Computed values

We ran DFT-PBEsol on orthorhombic Li2PtS2 (space group Cmc21) and found that its bulk modulus B is 49 GPa.
When monoclinic In3BN2As2 (space group Cm) is calculated with OFR2, the formation energy per atom is -0.04 eV atom⁻¹.
We ran hybrid DFT (HSE06) on VF4 (space group P21/c) and found that its magnetic moment per atom is 0.20 Bohr magnetons per atom.
When trigonal BaCu2GeS4 (space group P3121) ((0001) biaxial strain, ε = +1.6%) is calculated with DFT (r2SCAN), the calculated VBM–CBM gap is 1.38 eV. Experiment gives unstrained BaCu2GeS4 (P3121) a band gap of 2.47 eV (powder).
We ran DFT (r2SCAN) on BaLaO2Cl (space group P4mm) (remark: doubtful: two programs disagree under PBEsol) and found that its hole effective mass (harmonic mean over directions) is 4.282 m₀.
We ran PET-OMAD-S+D3(BJ) (machine-learned potential) on orthorhombic Li2SiS3 (space group Cmc21) (at 2 GPa) and found that its volume per atom is 17.6 Å3/atom.
We ran DFT (r2SCAN) on marcasite iron(II) disulfide ((001) in-plane biaxial strain of +1.5%, no out-of-plane cell relaxation) and found that its average nearest-neighbor distance is 2.240 Å, its smallest first-neighbour distance of sulfur is 2.230 Å and its maximum first-shell bond length around sulfur is 2.264 Å.
When orthorhombic Pb3CdTe4 (space group Pmmm) is calculated with PET-OMAD-S (machine-learned potential), the volume per atom is 31.8 Å3/atom.
When tetragonal NaInS2 (space group I-42d) is calculated with DFT (r2SCAN), the formation energy per atom is -1.09 eV atom⁻¹.
When A15 V3Ge (space group Pm-3n) (+1.2% shear strain between [001] and [110]) is calculated with DFT-PBEsol, the density of states N(E) averaged over approximately EF ± 0.2 eV is 1.543 states/eV per atom, the E_strained − E_unstrained is 0.016 meV/atom and the shear stress τ is 0.371 GPa.
When YGaCO (space group R-3m) is calculated with DFT-PBEsol, the volume per atom is 13.4 Å3/atom.
We ran PET-MAD-S 1.6 (machine-learned potential) on ZrNbAlC (space group P-6m2) (remark: without LO-TO splitting) and found that its highest optical phonon frequency at Γ is 614 cm-1.
We ran WC on trigonal Ti2Ge3C5 (space group P3m1) (using the Ti2Si3C5 cell parameters) and found that its calculated smallest direct gap is 1.369 eV.
We ran GAM on orthorhombic ZrTa3B4 (space group Pmm2) and found that its calculated VBM–CBM gap is 0.00 eV.
When rhombohedral ZrAl2B6 (space group R-3m) is calculated with RPA@r2SCAN, the ΔE_mix vs. P6/mmm ZrB2 and P6/mmm AlB2 is 97.65 meV/atom.
When tetragonal InGa2PAs2 (space group I-4m2) is calculated with DFT (r2SCAN), the volume per atom is 23.7 Å3/atom.
When cubic K2SCl6 (space group Fm-3m) is calculated with hybrid DFT (HSE06), the calculated smallest direct gap is 3.020 eV.
When orthorhombic NiAu5Pd2 (space group C222) is calculated with PET-OMat-S (machine-learned potential), the polycrystalline shear wave velocity is 1.400 km s⁻¹ and the Debye temperature ΘD from the average sound velocity is 185.7 K.
When cubic SnCoGe (space group F-43m) is calculated with MS0, the calculated VBM–CBM gap is 0.00 eV.
We ran DFT (LDA) on NaYSSe (space group R3m) and found that its volume per atom is 22.7 Å3/atom.
When trigonal GaBNAs (space group P3m1) is calculated with PET-OMat-S (machine-learned potential), the volume per atom is 13.2 Å3/atom.
When NbIr (space group P4/mmm) is calculated with DFT-PBEsol (remark: without LO-TO splitting), the highest optical phonon frequency at Γ is 207 cm-1.
When AlBN2 (space group R3m) (at 6 GPa) is calculated with DFT-PBEsol, the calculated smallest direct gap is 3.832 eV.
When monoclinic CsKIn2O2 (space group Cm) (+3.6% shear deformation between [001] and [010]) is calculated with DFT (r2SCAN), the E_strained − E_unstrained is 1.822 meV/atom and the shear stress τ is 0.624 GPa.
When orthorhombic strontium disulfide (SrS2) (space group Immm) is calculated with hybrid DFT (HSE06), the volume per atom is 26.7 Å3/atom.
When triclinic Hg4C4PN7 (space group P1) is calculated with rVV10, the hole effective mass (harmonic mean over directions) is 1.034 m₀, the Hill shear modulus is 9.61 GPa, the aggregate Young's modulus Y (VRH) is 25.80 GPa, the max. Γ phonon freq. (computed cell) is 2086 cm-1 and the Poisson's ratio νH in the Hill approximation is 0.343.
When tetragonal InB4P4Sb (space group I-4) is calculated with PET-OMat-S (machine-learned potential), the volume per atom is 15.2 Å3/atom.
We ran hybrid DFT (HSE06) on cubic La6LuScO2 (space group Fm-3m) ((001) biaxial strain, ε = -1%) and found that its calculated VBM–CBM gap is 0.00 eV.
When ZnAlCl4 (space group P-1) is calculated with rVV10, the volume per atom is 25.7 Å3/atom.
We ran r2SCAN+D3(BJ) on tetragonal Na2BaSrAs2 (space group P-4m2) (remark: without LO-TO splitting) and found that its highest optical phonon frequency at Γ is 182 cm-1.
We ran hybrid DFT (HSE06) on orthorhombic Zr2Si3C5 (space group Imm2) and found that its calculated VBM–CBM gap is 0.00 eV.
When cubic Zr3GaC (space group Pm-3m) is calculated with DFT (r2SCAN), the formation energy per atom is -0.65 eV atom⁻¹.